DFT results

WZnN₂ (space group P6₃mc, No. 186) by HSE06 (remark: doubtful) -> calculated band gap 0.41 eV
PbCaSeO₆ (space group P312, No. 149) by PBEsol -> mean electron effective mass 0.38 m_e
NaCl-type USb by HSE06 -> density of states within about 0.2 eV of the Fermi level 0.187 states/eV per atom, spin polarisation near the Fermi level 59.64 %, largest spin moment on one atom 2.773 μB; vs observed: ordered moment = 2.82 μB (rock-salt, for U, neutron scattering)
AgAuSiSSe2 (space group P21) by PBEsol (remark: doubtful: it relaxed to a cell whose proportions differ from the given one's by over 8%) -> hole mass (harmonic mean over directions) 2.440 m_e, median energy of the optical transitions 4.310 eV
CrTa₂Ge₃C₆ (space group P3m1, No. 156) by MACE-MPA-0 (machine-learned potential) -> shear modulus (Hill average) 64.86 GPa, Young's modulus (Hill average) 171.4 GPa, elastic constant C11 263.2 GPa, elastic constant C12 95.28 GPa, elastic constant C13 115.3 GPa, elastic constant C33 261.1 GPa
BaP₂O₄H₄ (space group Ccce, No. 68), +1% uniaxial strain along [001] by rev-vdW-DF2 -> hole mass (harmonic mean over directions) 1.507 m_e, energy relative to the unstrained cell 0.102 meV/atom, uniaxial stress, positive in tension 0.442 GPa
RuNiSmGe₂ (space group I4̄m2, No. 119), at 4.5 GPa by HSE06 -> density of states within about 0.2 eV of the Fermi level 0.398 states/eV per atom, spin polarisation near the Fermi level 38.47 %, largest spin moment on one atom 5.773 μB
Zn6SSe2Te3 (space group Aem2) by PET-MAD-S 1.6+D3(BJ) (machine-learned potential) -> bulk modulus 57 GPa
ordered GaSb₀.₅As₀.₅ (space group Cm, No. 8), Cm order with 54% unlike pairs by PBEsol -> formation energy -0.18 eV/atom
L12 PtFe₃ (space group Pm3̄m, No. 221) by r2SCAN -> mean Fermi velocity 3.057 10⁵ m/s, spin polarisation near the Fermi level -79.55 %, largest spin moment on one atom 3.050 μB; vs observed: ordered moment = 2.7 μB (for Fe)
CdAu₂GeTe₄ (space group I4̄2m, No. 121) by HSE06 -> density of states within about 0.2 eV of the Fermi level 0.018 states/eV per atom
Rb3TaTe4 (space group I-43m), +2.4% biaxial strain in the (001) plane by MS1 -> volume 47.2 Å³/atom
Cs2TeO3 (space group P321) by GW (G₀W₀@r2SCAN) -> calculated smallest direct gap 5.803 eV
Sn₂AlNi₉ (space group P4/mmm, No. 123) by MACE-MPA-0 (machine-learned potential) -> volume 12.4 Å³/atom
VMo3 (space group Fm-3m) by PBEsol -> volume 14.7 Å³/atom
RuFeCa₃O₈ (space group R3m, No. 160), on the lattice of Ba3FeRuO8 by HSE06 -> largest spin moment on one atom 3.607 μB
In₂SrS₄ (space group I422, No. 97) by r2SCAN -> formation energy -1.23 eV/atom
SnSi₆CGe₆ (space group Cm, No. 8) by TASK -> density of states within about 0.4 eV of the Fermi level 0.055 states/eV per atom
RbTlIn2ICl3 (space group Pm) by HSE12 -> calculated band gap 2.94 eV
SrAsP (space group Pna2₁, No. 33) by HSE06 (remark: doubtful: two programs disagree under PBEsol) -> mean electron effective mass 0.79 m_e
ThCr2Si2-type Co₂NpSi₂ by LDA (remark: not the ground state; doubtful: the run may have ended in a false, metastable or unconverged electronic or spin state) -> net magnetic moment 0.03 μB/atom
Ga₂Ni₂Y (space group Fddd, No. 70) by r2SCAN -> density of states within about 0.2 eV of the Fermi level 0.677 states/eV per atom
MnIr2Al (space group P4/mmm) by PET-OMat-S (machine-learned potential) -> formation energy -0.60 eV/atom
PtLaGeSi (space group Cmcm, No. 63) by PBEsol -> bulk modulus 118 GPa